Computed values

Compound  Space group  Case  Functional  Remark  Atomic volume [A^3/atom]  experiment
Ti$_3$Si  Fm-3m  -  r2SCAN  -  15  -
MgSc3Ni2  P4/mmm  -  PET-OMat-S (machine-learned potential)  -  19  -
Mo$_3$GeSi$_5$  I4mm  -  PET-OMAD-S (machine-learned potential)  -  14  -
HfAgSi$_2$  P4/nmm  -  HISS  -  17  -
MgVI$_4$  C2/m  ↑↑ spin arrangement  r²SCAN+D3(BJ)  -  34  -
zinc sulphide (ZnS)  P6$_3$mc  pressurized to 5 GPa  Stillinger-Weber (force field)  -  19  ZnS (10-layer polytype, P63mc) at ambient pressure: volume 19.76 Å³/atom (diffraction)
Cu$_3$AuSn$_6$  R-3m  -  PET-MAD-S 1.6 (machine-learned potential)  -  22  -
CsLaS$_2$  R-3m  +1.6% biaxial strain parallel to (11-20)  PBEsol  -  32  -
carbon (C)  C2/m  +1% axial strain in the [100] direction  MEAM (force field)  doubtful: it relaxed to a cell whose proportions differ from the given one's by over 8%  6  unstrained C (Fd-3m): volume 5.67 Å³/atom (293 K, diffraction)
Cs$_2$O$_8$IBr  I-4m2  -  HSE06  -  22  -
Zr$_6$AgSn  Pm-3  -  PBEsol  -  21  -
ScYAl$_2$O$_6$  P-3m1  -  SevenNet-l3i5+D3(BJ) (machine-learned potential)  -  11  -
In$_6$P$_4$AsSb  P3m1  -3% biaxial strain parallel to (0001)  PET-MAD-S 1.6 (machine-learned potential)  -  26  -
HgPb3S3Se  Pmmm  -  r2SCAN  -  26  -
Ti2PtNiSi2  R3m  -1.2% uniaxial strain along [11-20]  SCAN+rVV10  -  15  -
Rh$_3$Ni$_3$Ag$_2$Al$_8$  P4/mmm  -  r2SCAN  -  13  -
copper(I) telluride (Cu$_2$Te)  Cmcm  -2% biaxial strain parallel to (010)  r²SCAN+D3(BJ)  -  19  -
NbSi$_7$C$_8$  P3m1  -  PET-OMat-S (machine-learned potential)  -  11  -
AtBr$_2$Cl  Cmc2$_1$  -  r²SCAN+D4  -  34  -
In$_7$N$_2$PAs$_4$  Imm2  pressurized to 1.5 GPa  PET-OMAD-S+D3(BJ) (machine-learned potential)  -  23  -
Cr3CP  Cmcm  spins ferromagnetic  r2SCAN  doubtful: it relaxed to a cell whose proportions differ from the given one's by over 8%  11  -
BS  P-3m1  -  LDA  -  14  -
rock-salt niobium monocarbide  -  -1.6% biaxial strain parallel to (110)  MACE-MPA-0 (machine-learned potential)  -  11  unstrained NbC (Fm-3m): volume 11.16 Å³/atom (diffraction)
Pb$_4$Zn$_2$Se$_3$Te$_3$  C2/m  pressurized to 4.5 GPa  PBEsol  -  25  -